Rb4ZrPtBr12 in P-3m1 was studied in DFT-PBEsol, where its conduction-band effective mass equals 0.82 m_0.

Within rev-vdW-DF2, AsGa$_3$PSb in Imm2, orthorhombic is found to have a volume per atom of 24.8 Å^3/atom.

Within mBJ, Sr2BiNbO6 in I4/m is found to have an orientationally averaged effective hole mass (harmonic average) of 0.444 m_0.

MnSe in P63/mmc was studied in DFT-PBEsol, where its highest spin magnetic moment among all atomic sites equals 3.851 Bohr magnetons.

Within RPBE, Ge$_4$LaLiZn$_4$ in P4mm, tetragonal ([110] axis strained uniaxially by -1.5%) is found to have a DOS within ~0.2 eV of E$_F$ of 0.183 states/eV per atom.

Within PET-OMat-S (machine-learned potential), Nb$_3$O$_8$W in C2/m, monoclinic (-1.5% (001) biaxial strain) is found to have an energy relative to the unstrained structure of 3.679 meV per atom and an avg. in-plane stress (+ = tension) of -3.160 GPa.

Rb4HgP2 in R-3m was studied in PET-OMAD-S (machine-learned potential) (remark: without LO-TO splitting), where its highest Γ-point phonon frequency equals 326 cm-1.

Y2MgSe4 in Fd-3m was studied in DFT-PBE, where its volume per atom equals 28.5 Å^3/atom.

Within DFT (r2SCAN), Co$_3$PtSi$_2$Ti$_2$ in Pm, monoclinic is found to have a ΔH$_f$ of -0.38 eV atom⁻¹.

Within DFT-PBEsol, CoMn in Cmmm, orthorhombic (under 6 GPa pressure) is found to have a net spin moment of 1.53 Bohr magnetons per atom.

TiNbSi4 in F222 (-0.75% uniaxial strain along [001]) was studied in SevenNet-l3i5 (machine-learned potential), where its volume per atom equals 14.5 Å^3/atom.

wurtzite GeSi (+1% (0001) biaxial strain) was studied in DFT-PBEsol, where its lattice constant a equals 3.938 angstrom, its lattice constant c equals 6.419 angstrom, its ρ$_{calc}$ equals 3.880 g/cm³, its average nearest-neighbor distance ⟨d$_{NN}$⟩ equals 2.409 angstrom, its minimum distance from Ge to its nearest neighbors equals 2.409 angstrom and its longest center-to-vertex distance in the Ge coordination polyhedron equals 2.413 angstrom.

marcasite-type RuSb$_2$ (+2% (001) biaxial strain) was studied in B3LYP, where its calculated VBM–CBM gap equals 1.11 eV. When unstrained RuSb2 (marcasite, Pnnm) is measured, the band gap is 0.29 eV (single crystal, electrical resistivity).

Within PW91, Al$_2$C$_4$Ti$_3$W$_3$ in P$\bar{3}$m1, trigonal is found to have a ΔH$_f$ of -0.53 eV atom⁻¹.

Within DFT (LDA), HfPtS$_4$ in P2/m, monoclinic is found to have a calculated VBM–CBM gap of 0.54 eV.

hexagonal InGaO3 in P63/mmc was studied in DFT-PBEsol, where its volume per atom equals 11.5 Å^3/atom. Experimentally, it has a volume of 11.42 Å³/atom (diffraction).